Calculations on Nb5Pd2V5 [Pmma, No. 51] (2/2 SL) with PET-OMAD-S (machine-learned potential) yield a formation energy of -0.05 eV/atom.

Calculations on PbMgSeTe [P63mc] with hybrid DFT (HSE06) yield a mean electron effective mass of 0.34 m_e.

Calculations on orthorhombic platinum monosilicide [Pnma, No. 62] with DFT (PBEsol) yield a formation energy of -0.73 eV/atom. Experiment gives it a formation enthalpy of -120 kJ/mol (298.15 K).

Calculations on Ir3Sn [Pm-3m] with OFR2 (remark: doubtful: it includes the strain energy of another functional's geometry) yield a formation energy of 0.04 eV/atom.

Calculations on HfOTi [P2/c, No. 13] (2/2 SL) with DFT (LDA) (remark: doubtful: it includes the strain energy of another functional's geometry) yield a formation energy of -2.02 eV/atom.

Calculations on Co2CrMoTi4 [Pmma, No. 51] (2/2 SL) with DFT (PBEsol) yield a density of 7.025 g/cm³, a mean distance to the nearest neighbour of 2.563 Å, a lattice constant a of 4.241 Å, a lattice constant b of 6.006 Å, a lattice constant c of 8.487 Å and a mean distance from Cr to its 8 nearest neighbours of 2.598 Å.

With DFT (PBEsol), we obtain for Ag2BrClCsI [Pmmn, No. 59] (2/2 SL) a mean electron effective mass of 0.33 m_e.

With DFT (PBEsol), we obtain for Co4Rh [I4/m, No. 87] a lattice constant a of 5.616 Å, a lattice constant c of 3.547 Å, a density of 10.05 g/cm³, a mean distance to the nearest neighbour of 2.454 Å and a mean distance from Rh to its 12 nearest neighbours of 2.523 Å.